| Crystal | Symmetry | Case | Functional | Remark | Result | experiment |
|---|---|---|---|---|---|---|
| Ti3Fe2In | P4/mmm | - | DFT-PBEsol | - | V/N 14.5 Å³/atom | - |
| tetragonal TaGe2 | #139 | - | DFT (r2SCAN) | - | V/N 16.1 Å³/atom | TaGe2 (P6222): volume = 15.79 Å³/atom (diffraction) |
| rhombohedral InGaAl2O6 | #148 | - | hybrid DFT (HSE06) | - | calculated minimum direct band gap 5.237 eV | - |
| hexagonal Lu2NS | #194 | - | DFT (LDA) | - | V/N 15.5 Å³/atom | - |
| Ca2Mn4N2AsP | Amm2 | - | DFT (r2SCAN) | not the ground state; doubtful | ΔHf -0.75 eV/atom | - |
| Ba5Ta4O15 | P-3m1 | +2% biaxial strain in the (0001) plane | HSEsol | - | calculated minimum direct band gap 4.335 eV | - |
| B3N2P | Imm2 | - | GFN1-xTB (tight binding) | - | compression modulus 272 GPa | - |
| monoclinic Cu2Ga2Se3S | #5 | at 2 GPa | GW (G0W0@HSE06) | - | calculated minimum direct band gap 1.649 eV | CuGaS0.5Se1.5 (alloy, I-42d) at ambient pressure: optical gap = 1.67 eV (absorption) |
| Ti2CGe MAX phase | P63/mmc | +1.5% biaxial strain in the (10-10) plane | DFT-PBEsol | - | average DOS within approximately ±0.2 eV of the Fermi level 0.408 states/eV per atom; ΔE vs. the undeformed cell 6.213 meV/atom; mean biaxial stress (tension positive) 4.988 GPa | - |
| tetragonal TeO2 | #135 | - | DFT (LDA) | - | calculated bandgap energy 3.44 eV | TeO2 (amorphous): optical gap = 3.37 eV |
| hexagonal MnAl5 | #189 | - | DFT (LDA) | without LO-TO splitting | highest phonon wavenumber at q = 0 (without LO–TO splitting) 430 cm-1 | - |
| hexagonal SrAuP | #187 | - | DFT (r2SCAN) | - | compression modulus 72 GPa | - |